When Tl2Ga2Se3Te [R3m, rhombohedral] is calculated with rVV10, the formation enthalpy is -0.26 eV atom⁻¹. When GeAsSe [Pnna, orthorhombic] (-3% equibiaxial strain in (001)) is calculated with rVV10 (remark: without LO-TO splitting), the ω_max(Γ) is 307 cm⁻¹. When HfPt2 [Cmcm, orthorhombic] (with the lattice vectors of TaPt2) is calculated with r²SCAN, the density of electronic states g(E) within roughly 0.2 eV on either side of the Fermi level is 0.557 states/eV per atom, the isotropically averaged Drude plasma energy is 4.540 eV and the bulk resistivity × MFP, directional mean is 12.09 10⁻¹⁶ Ω m². We ran GGA-PBEsol on Rb2NaZrOF5 [I4mm, tetragonal] and found that its volume is 16.5 Å³/atom. We ran HSE on Hf3Zr3As3P2N [Cm, monoclinic] and found that its formation enthalpy is -1.39 eV atom⁻¹. We ran r²SCAN on In2AlGaTe4 [P1] and found that its m_h* (harmonic average over directions) is 0.349 m0, its VRH shear modulus G is 11.05 GPa, its Hill Young's modulus E_H is 27.02 GPa, its Poisson's ratio from the Hill-averaged bulk and shear moduli is 0.223 and its isotropic aggregate V_P is 2.414 km s⁻¹. When Sn3GeSe4 [Pm] is calculated with LDA, the lowest optical phonon frequency at Γ (imaginary shown as negative) is 32.66 cm⁻¹. When NaGaSe2O8 [C2/m] is calculated with HSE12s, the bulk modulus K is 38 GPa. We ran PET-MAD-S 1.6 (machine-learned potential) on Al5P3Sb2 [R3m] and found that its VRH shear modulus G is 37.09 GPa, its Hill Young's modulus E_H is 93.78 GPa, its c11 is 118.2 GPa, its c12 is 41.67 GPa, its c13 is 34.74 GPa and its c33 is 138.6 GPa. We ran r²SCAN on GaAl2P3 [P3m1, trigonal] (pressurized to 4 GPa) and found that its cell length a is 3.813 Å, its lattice parameter c is 9.337 Å, its crystallographic density D_x is 3.060 g/cm³, its mean nearest-neighbour distance is 2.334 Å, its minimum first-shell distance around P is 2.333 Å and its distance from P to its farthest first-shell neighbor is 2.340 Å. When Cd3HgMn2Te6 [P3m1, trigonal] is calculated with LDA (remark: not the ground state), the volume is 31.9 Å³/atom. We ran LAK on Cs2TeBr4I2 [I4/mmm, tetragonal] and found that its formation enthalpy is -1.30 eV atom⁻¹. When HfGeS [P4/nmm] is calculated with PET-OMAD-S (machine-learned potential), the c44 is 68.13 GPa, the Poisson's ratio from the Hill-averaged bulk and shear moduli is 0.260, the isotropic aggregate V_P is 5.003 km s⁻¹, the v_t (polycrystal) is 2.848 km s⁻¹ and the θ_D from elastic constants is 367.2 K. When wurtzite GaP (+1.5% equibiaxial strain in (11-20)) is calculated with HSE, the calculated direct band gap is 2.151 eV. When GaP (wurtzite, P63mc) is measured, the band gap is 2.13 eV (nanostructure, 4 K). We ran PET-OMat-S+D3(BJ) (machine-learned potential) on stannite Cu2ZnSiTe4 (+1.2% equibiaxial strain in (100)) (remark: without LO-TO splitting) and found that its ω_max(Γ) is 354 cm⁻¹. We ran HSE on Li4RaSb2 [R-3m, rhombohedral] (-0.5% equibiaxial strain in (0001)) and found that its calculated direct band gap is 1.476 eV, its E(ε) − E(0) is 0.315 meV per atom and its average in-plane stress (tensile positive) is -0.406 GPa. When BaCrF6 [R-3m] (-1% biaxial strain in the (0001) plane) is calculated with r2SCAN+SOC, the maximum atom-resolved spin moment is 2.000 Bohr magnetons and the highest atom-resolved orbital moment m_L in absolute value is 0.153 Bohr magnetons. When Cd3Hg3Se2S4 [Cm, monoclinic] is calculated with PET-OMAD-S (machine-learned potential), the VRH shear modulus G is 14.67 GPa, the Hill Young's modulus E_H is 40.50 GPa, the maximum phonon frequency at Γ (simulation cell) is 282.2 cm⁻¹, the Poisson's ratio from the Hill-averaged bulk and shear moduli is 0.380, the isotropic aggregate V_P is 3.417 km s⁻¹ and the v_t (polycrystal) is 1.503 km s⁻¹. When YLuPAsO8 [I-4m2, tetragonal] is calculated with DD-RSH-CAM, the calculated direct band gap is 8.667 eV. When V5Al [Cmmm, orthorhombic] is calculated with HSE, the lowest optical phonon frequency at Γ (imaginary shown as negative) is 160.0 cm⁻¹. We ran HSE on RbSnP [R3m, rhombohedral] and found that its calculated E_g is 1.26 eV. When Cd3ZnS3Te [P3m1, trigonal] (+3% equibiaxial strain in (0001)) is calculated with r²SCAN, the lattice strain perpendicular to the (0001) planes is -2.389 %. When LaScPt2Zn [I-4m2] (+3% biaxial strain in the (001) plane, other dimensions held) is calculated with rMS-RPBEl, the calculated E_g is 0.00 eV. We ran GGA-PBEsol on Pb4Cd2Se5Te [P-3m1] (+0.75% biaxial strain in the (0001) plane) and found that its volume is 27.2 Å³/atom. We ran HSE on SrRuO3 [Imma] and found that its calculated E_g is 0.00 eV. In the lab, SrRuO3 (Pnma) shows a band gap of 0 eV (a metal, no gap). We ran WC on Lu2GaTe [R-3m, rhombohedral] and found that its formation enthalpy is -0.84 eV atom⁻¹. We ran GGA-PBEsol on BaPbW2O6 [Fm-3m, cubic] and found that its v_t (polycrystal) is 2.524 km s⁻¹ and its θ_D from elastic constants is 361.5 K. We ran r²SCAN on Ti3Ir2Pt [P4/mmm] (+1.2% biaxial strain in the (001) plane) (remark: doubtful) and found that its E(ε) − E(0) is 4.985 meV per atom. When SrPbCu2P2 [P-3m1, trigonal] is calculated with PET-OMat-S (machine-learned potential) (remark: without LO-TO splitting), the ω_max(Γ) is 272 cm⁻¹. When Ga2NP [P3m1, trigonal] (biaxially strained by +2.4% in the (10-10) plane, cell otherwise fixed) is calculated with OFR2, the calculated E_g is 0.00 eV. We ran optPBE-vdW on ZrTiPd [P4/nmm] (+0.8% biaxial strain in the (001) plane) and found that its density of electronic states g(E) within roughly 0.2 eV on either side of the Fermi level is 0.847 states/eV per atom, its E(ε) − E(0) is 0.240 meV per atom and its average in-plane stress (tensile positive) is 0.784 GPa. We ran HSE on ZnY3N [Pm-3m, cubic] (with the lattice vectors of MgY3N) and found that its calculated E_g is 0.00 eV.